DFT results

ordered Hg0.5Zn0.5Se (P3m1) by PBEsol → lattice parameter a 4.145 Å, length of lattice vector c 6.876 Å, volumetric mass density 6.880 g/cm3, average nearest-neighbor distance 2.503 Å, minimum nearest-neighbour distance 2.442 Å
Fe2Ni3 (C2/m), (100) surface, 7.1 Å film by PBEsol → average nearest-neighbor distance 2.395 Å, distance between the top and bottom atomic planes of the slab 6.164 Å, minimum nearest-neighbour distance 2.369 Å
ordered Cd0.5Mg0.5S0.5Se0.5 (R3m) by PBE → lattice parameter a 4.213 Å, length of lattice vector c 20.52 Å, volumetric mass density 3.913 g/cm3, average nearest-neighbor distance 2.519 Å, minimum nearest-neighbour distance 2.460 Å
molybdenum iron boride MoFe2B4 (Immm), (001) surface, film 12.5 angstroms in thickness by LDA → work function Φ 4.77 eV
intermetallic IrBi2 (P21/c), (010) surface, film 6.8 angstroms in thickness by PBEsol → average nearest-neighbor distance 2.666 Å, distance between the top and bottom atomic planes of the slab 5.373 Å, minimum nearest-neighbour distance 2.639 Å
intermetallic Li3Ag3Sn2 (Pmm2), In_Sn (site 1 of 2), 1 in every 8 substituted by PBE → lattice parameter a 4.777 Å, unit-cell parameter b 6.117 Å, length of lattice vector c 5.033 Å, avg. dopant–NN distance (12 neighbors) 2.978 Å, ΔV/V (per-atom volumes) 0.001 %
Hf2ZrCN2 (Imm2), neutral Vac_Hf (site 1 of 2), calculated in a cell of 30 atoms by PBEsol → average DOS within approximately ±0.4 eV of the Fermi level 0.212 states/eV per atom
ordered NbAs0.5P0.5 (Imm2), Si_As, 1 in every 9 substituted by r2SCAN → lattice parameter a 3.378 Å, unit-cell parameter b 3.420 Å, length of lattice vector c 11.59 Å, avg. dopant–NN distance (6 neighbors) 2.599 Å, ΔV/V (per-atom volumes) -0.207 %
ordered W0.5Mo0.5N (P3m1), neutral Vac_W, 36-atom simulation cell, +1% equibiaxial strain parallel to (0001) by PBE → average DOS within approximately ±0.4 eV of the Fermi level 0.481 states/eV per atom
Y4Ti3SnO14 (R-3m) by PBE (remark: doubtful) → electron effective mass m* 1.76 mₑ
BiSb3O2S4, 2D form by PBEsol → formation enthalpy -0.56 eV atom⁻¹
Cd2NF (R-3m), (11-20) surface, 6.9 Å film by LDA → work function Φ 4.60 eV
WZ aluminum arsenide, (10-10) surface, film 10.5 angstroms in thickness by LDA → conduction band minimum below the vacuum level 4.05 eV [experimental value: AlAs (F-43m): electron affinity = 3.5 eV (300 K)]
intermetallic PdNi (C2/m), (100) surface, film 8.5 angstroms in thickness by PBEsol → net magnetic moment μ 0.55 Bohr magnetons per atom
intermetallic Co4Pt3Cu5 (Pmm2) by EAM (force field) → Debye temperature from elastic constants 281.9 K
ordered GaAs0.25Sb0.75 (R3m), Si_As, 1 in every 4 substituted by MACE-MPA-0 (machine-learned potential) → ΔE_sub 0.82 eV
AlBNSb (R3m), (11-20) surface, film 8.5 angstroms in thickness by LDA → average DOS within approximately ±0.2 eV of the Fermi level 0.117 states/eV per atom
calcium iron phosphide CaFe2P2 (I4/mmm) by vdW-DF (remark: doubtful: it includes the strain energy of another functional's geometry) → formation enthalpy -0.76 eV atom⁻¹
Zn3STe2 (P3m1) by PBEsol → lattice parameter a 4.119 Å, length of lattice vector c 20.30 Å
Sc8InGaAl2N12 (P-1), neutral Vac_N (site 1 of 6), calculated in a cell of 24 atoms by r2SCAN → average outward movement of the atoms coordinating the defect site 0.046 Å, maximum host-atom displacement Δr_max 0.278 Å
indium gallium selenide InGaSe3 (R32), Al_Ga, 1 in every 6 substituted by r2SCAN → ΔE_sub -1.07 eV
AgW3 (Fm-3m) by SevenNet-0 (machine-learned potential) → largest normal-mode wavenumber at the simulation cell's Brillouin-zone center 158.9 cm-1
ordered Mg0.125Zn0.875O (P3m1), P_O (site 7 of 8), 1 in every 24 substituted by r2SCAN → ΔE_sub 5.02 eV
hexagonal-diamond germanium (P63/mmc) by PBEsol → average volume per atom 22.8 Å³/atom [experimental value: Ge (Fd-3m): volume = 22.63 Å³/atom (diffraction)]
beta-germanium nitride (P63/m), (0001) surface, film 7.7 angstroms in thickness by PBE+D3 → surface formation energy 2.13 J/m²
Ti4CN3 (Pmmm) by PW91 → average DOS within approximately ±0.4 eV of the Fermi level 0.357 states/eV per atom
Ni, (111) film, about 10 Å thick, with Au for the outermost Ni by LDA → average DOS within approximately ±0.2 eV of the Fermi level 1.302 states/eV per atom, electron spin polarization in an energy window around EF -71.88 %, maximum local spin moment 0.672 Bohr magnetons
ScNbN2Br2 (Pmm2) by LAK (remark: doubtful) → harmonic average of the effective mass of holes over crystal directions 0.500 mₑ
monoclinic As2Se3 (P21/c), sheet, 3 layers by r²SCAN+rVV10 → conduction band minimum below the vacuum level 3.84 eV
ordered Ta0.4Nb0.6N (C2), (100) surface, film 10.3 angstroms in thickness by TPSS → work function Φ 3.10 eV
ordered Ga0.5Al0.5As0.5Sb0.5 (Pmm2), Ti_Al, 25% Ti doping, -3% biaxial strain in the (001) plane ({001} in the parent tetragonal cell) by mBJ → cell spin magnetic moment 1 Bohr magnetons, maximum local spin moment 0.752 Bohr magnetons
Mg2Cd4SSe5 (P3m1) by PBE → average volume per atom 28.2 Å³/atom